First-principles data

Compound  Symmetry  Theory  Result  measured
Rb2ScReO6  Fm-3m  HSE  calculated least direct gap 2.69 eV  -
PTeI  P3m1  HSE  calculated least direct gap 1.25 eV  -
RbAu  Fm-3m  r²SCAN  calculated least direct gap 2.49 eV  -
K2Pb2Nb4O13  #38  HSE  calculated least direct gap 3.89 eV; calculated band gap with spin-orbit coupling 3.18 eV  -
Ba2Ge2TeO9  #23  r²SCAN  calculated least direct gap 2.18 eV  -
LiYS2  #166  r²SCAN  calculated least direct gap 3.40 eV  -
Sr7Cl2F12  #174  HSE  calculated least direct gap 8.03 eV  -
lithium orthoniobate  #63  r²SCAN  calculated least direct gap 5.55 eV  -
indium(I) bromide  #225  HSE06+D3  calculated least direct gap 2.00 eV; density 4.24 g/cm³; energy above competing phases 33 meV/atom  InBr (Cmcm): smallest direct gap = 2.33 eV (2 K, polarised reflection); InBr (orthorhombic, Cmcm): density = 4.96 g/cm³
gallium(III) oxide  #36  r2SCAN+rVV10  calculated least direct gap 3.17 eV  Ga2O3 (β, C2/m): smallest direct gap = 4.9 eV (ARPES)
InSn2ICl4  I4/mcm  HSE  calculated least direct gap 2.56 eV  -
chalcostibite-type copper antimony diselenide  -  HSE  calculated least direct gap 1.30 eV  -
rubidium hydrosulfide  #11  r2SCAN+rVV10  calculated least direct gap 3.65 eV  -
Rb3Pd2CuTe2  #12  HSE  calculated least direct gap 1.21 eV  -
K2Sn2Ge2O7  #164  HSE  calculated least direct gap 4.06 eV  -
Li2Be2SiTe5  C2  HSE  calculated least direct gap 2.72 eV  -